| Crystal | Space group | System | Theory | Volume [Å³/atom] | lab value |
|---|---|---|---|---|---|
| Sb$_2$Ga$_2$N$_3$As | Cm, #8 | - | PBE | 20.1 | - |
| CaMgH$_4$ | P4/mmm, #123 | - | PET-MAD-S 1.6 (machine-learned potential) | 10.7 | - |
| Pd$_2$Ni$_2$GeSi$_3$ | Pm, #6 | biaxially strained by -0.75% in the (010) plane | PBEsol | 13.5 | - |
| rock salt MgS | Fm$\bar{3}$m, #225 | - | PET-OMAD-S (machine-learned potential) | 17.4 | volume 17.61 Å³/atom (diffraction) |
| BaHfSi3O9 | P-6c2 | - | MACE-MPA-0 (machine-learned potential) | 14.7 | volume 14.20 Å³/atom (diffraction) |
| TaNb$_6$P$_7$ | R$\bar{3}$m, #166 | - | PBE | 16.3 | - |
| Ta2NbRu3 | P4/mmm | - | PBE | 16.1 | - |
| AlB$_3$N$_2$P$_2$ | Pmm2, #25 | - | PBEsol+D3(BJ) | 12.1 | - |
| LiAlO$_2$ | P6$_3$/mmc, #194 | - | PET-OMAD-S (machine-learned potential) | 9.8 | LiAlO2 (P41212): volume 10.43 Å³/atom (345 K, diffraction) |
| InGa$_2$P$_2$As | P3m1, #156 | - | MS2 | 23.0 | - |
| ZrMo$_2$N$_3$ | P6$_3$22, #182 | biaxially strained by +2.4% in the (11$\bar{2}$0) plane | PET-OMat-S (machine-learned potential) | 11.1 | - |
| BaCaTi$_2$O$_6$ | P4/mmm, #123 | uniaxial strain ∥ [110]: +1% | rVV10 | 12.5 | - |